formula & symmetry & method & result & measured \\
\hline
half-Heusler PbPdZr & - & DFT (PBE) & calculated band gap 0.37 eV & - \\
BN & R3m & HSE06 hybrid DFT & calculated least direct gap 9.37 eV & BN (hexagonal (h-BN), P63/mmc): smallest direct gap = 6.4 eV (film, 300 K, photocurrent spectroscopy) \\
Sr2CoFeO6 & I4/mmm & r2SCAN meta-GGA & largest atomic moment 2.75 μB; magnetisation 0.72 T; size of the spin polarisation at Fermi level 4 % & SrFe0.5Co0.5O3 (alloy, Pm-3m): saturation moment per atom = 0.6 μB \\
rhombohedral La$_{3}$Ca$_{5}$As$_{6}$ & R3 & r2SCAN meta-GGA & net magnetic moment 0.00 μB/atom & - \\
orthorhombic TeO$_{2}$ (tellurium(IV) oxide) & Pca2$_{1}$ & r2SCAN meta-GGA & density 5.64 g/cm³; energy above competing phases 15 meV/atom; cohesive energy 3.69 eV/atom & TeO2 (P41212): cohesive energy = 3.57 eV per atom (heats of formation); TeO2 (tetragonal, P41212): density = 5.99 g/cm³ (298 K, X-ray density) \\
MgNiGe & F-43m & r2SCAN meta-GGA & formation energy -0.22 eV/atom & - \\
cubic PbPdLi$_{2}$ & Fm-3m & r2SCAN meta-GGA & volume 16.1 Å³/atom & - \\
monoclinic ReCuSr$_{2}$O$_{6}$ & P2$_{1}$/c & r2SCAN meta-GGA & formation energy -2.24 eV/atom & - \\